Calculated properties

compound	symmetry	case	observed	theory	result
strontium nickel arsenide SrNi2As2	I4/mmm	(100) plane strained biaxially by +3%, remaining dimensions unchanged	unstrained SrNi2As2 (I4/mmm): band gap 0 eV (a metal, no gap)	HSE12s	calculated band gap 0.00 eV
Hf3Sb	Pm-3m	-	-	rSCAN	density of states within about 0.2 eV of the Fermi level 0.977 states/eV per atom; mean Fermi velocity 3.389 10⁵ m/s